Computed values

With PBEsol, we obtain for Pd$_{2}$LaSr (space group P4/mmm) (remark: without LO-TO splitting) a maximum zone-center phonon frequency (no LO-TO splitting) of 150 cm-1. With r2SCAN, we obtain for AlB$_{3}$P$_{2}$Sb$_{2}$ (space group Cmm2) (pressurized to 12 GPa) (remark: without LO-TO splitting) a maximum zone-center phonon frequency (no LO-TO splitting) of 689 cm-1. With PBEsol, we obtain for Al$_{4}$GaBAs$_{6}$ (space group Cm) (remark: without LO-TO splitting) a maximum zone-center phonon frequency (no LO-TO splitting) of 585 cm-1. Calculations on Cu$_{6}$MoTi (space group P4/mmm) with PBEsol (remark: without LO-TO splitting) yield a maximum zone-center phonon frequency (no LO-TO splitting) of 287 cm-1. With CHGNet 0.3.0 (machine-learned potential), we obtain for IrWO$_{4}$ (space group Cmmm) (remark: doubtful: it relaxed to a cell whose proportions differ from the given one's by over 8%; without LO-TO splitting) a maximum zone-center phonon frequency (no LO-TO splitting) of 567 cm-1. With HSE06, we obtain for α-CdP$_{2}$ (+2.4% (001) biaxial strain, out-of-plane dimension fixed) (remark: without LO-TO splitting) a maximum zone-center phonon frequency (no LO-TO splitting) of 459 cm-1. In the lab, unstrained CdP2 (P43212) shows a highest zone-centre phonon of 465.7 cm⁻¹ (single crystal, infrared reflectance). With GFN1-xTB (tight binding), we obtain for Al4PAs3 (space group Pmm2) (remark: without LO-TO splitting) a maximum zone-center phonon frequency (no LO-TO splitting) of 404 cm-1. Calculations on Na$_{2}$CsI$_{3}$ (space group P-3m1) with PBEsol (remark: without LO-TO splitting) yield a maximum zone-center phonon frequency (no LO-TO splitting) of 158 cm-1. Calculations on MgRh2In (space group Fm-3m) with HSE06 (remark: without LO-TO splitting) yield a maximum zone-center phonon frequency (no LO-TO splitting) of 284 cm-1. With HSE12s, we obtain for Y2FeZnC (space group P4/mmm) (remark: without LO-TO splitting) a maximum zone-center phonon frequency (no LO-TO splitting) of 698 cm-1. With SOGGA, we obtain for MgFr$_{2}$H$_{4}$ (space group I4/mmm) (remark: without LO-TO splitting) a maximum zone-center phonon frequency (no LO-TO splitting) of 1052 cm-1. With r2SCAN, we obtain for Pd$_{2}$La$_{2}$GeAs (space group P-6m2) (remark: without LO-TO splitting) a maximum zone-center phonon frequency (no LO-TO splitting) of 210 cm-1. With r2SCAN, we obtain for NaCl-type MgTe ((111) biaxial strain, ε = +1.5%) (remark: without LO-TO splitting) a maximum zone-center phonon frequency (no LO-TO splitting) of 133 cm-1. When unstrained MgTe (phase not stated) is measured, the zone-centre TO phonon is 235 cm⁻¹ (300 K, Raman spectroscopy). Calculations on HfSrO$_{3}$ (space group Imma) (in the unit cell of SrPtO$_{3}$) with r2SCAN (remark: without LO-TO splitting) yield a maximum zone-center phonon frequency (no LO-TO splitting) of 909 cm-1. Calculations on Cd2Mg2S3Se (space group Pmm2) (at 1 GPa) with PBEsol (remark: without LO-TO splitting) yield a maximum zone-center phonon frequency (no LO-TO splitting) of 371 cm-1. Calculations on V$_{2}$MgSe$_{4}$ (space group C2/m) with PBEsol (remark: without LO-TO splitting) yield a maximum zone-center phonon frequency (no LO-TO splitting) of 363 cm-1.